{"formula": "kyanite (Al2SiO5)", "sg": "P-1", "xc": "mBJ", "harmonic mean of the directional hole effective masses [m_e]": 2.781}
{"formula": "Tl4VSnF12 (thallium vanadium tin fluoride)", "sg": "No. 164", "xc": "DFT (LDA)", "volume [A^3/atom]": 14.9}
{"formula": "Sc3AlN4", "sg": "P4/mmm", "case": "+2.4% uniaxial strain along [110]", "xc": "DFT-PBEsol", "volume [A^3/atom]": 10.7}
{"formula": "Cs2Mg3N2S", "sg": "No. 191", "xc": "DFT (LDA)", "remark": "doubtful: the gap is so narrow that the bands may be inverted", "harmonic mean of the directional hole effective masses [m_e]": 0.329}
{"formula": "Zn2STe", "sg": "No. 156", "xc": "MACE-MPA-0 (machine-learned potential)", "lowest zone-centre optic mode frequency (negative when imaginary) [cm⁻¹]": 53.36}
{"formula": "MnS", "case": "sheet", "xc": "DFT-PBEsol", "average nearest-neighbor distance [Å]": 2.222, "thickness d from the bottommost to the topmost atom [Å]": 2.755, "a-axis lattice constant [Å]": 3.487, "mean Mn-site bond distance (CN = 4) [Å]": 2.222}
{"formula": "SrHgPBr", "sg": "Pmm2", "case": "-2% uniaxial strain along [010]", "xc": "revPBE+D3(BJ)", "theoretical lowest direct band-gap energy E_dir [eV]": 1.143}
{"formula": "SrNi2As2 (strontium nickel arsenide)", "sg": "No. 129", "xc": "DFT-PBE", "mean density of states in a window of roughly ±0.2 eV centred on EF [states/eV per atom]": 0.654}
{"formula": "Hf3Ta2WN6 (hafnium tantalum tungsten nitride)", "sg": "No. 174", "xc": "DFT-PBE", "theoretical Eg [eV]": 0.00}
{"formula": "Mg2SnSiSb4", "sg": "No. 82", "xc": "DFT-PBEsol", "harmonic mean of the directional hole effective masses [m_e]": 0.146}
{"formula": "body-centered cubic ruthenium", "xc": "GFN1-xTB (tight binding)", "volume [A^3/atom]": 15.2, "experiment": "Ru (P63/mmc): volume = 13.57 Å³/atom (diffraction)"}
{"formula": "BaSeO3", "sg": "P21/m", "xc": "PET-OMat-S (machine-learned potential)", "volume [A^3/atom]": 18.5}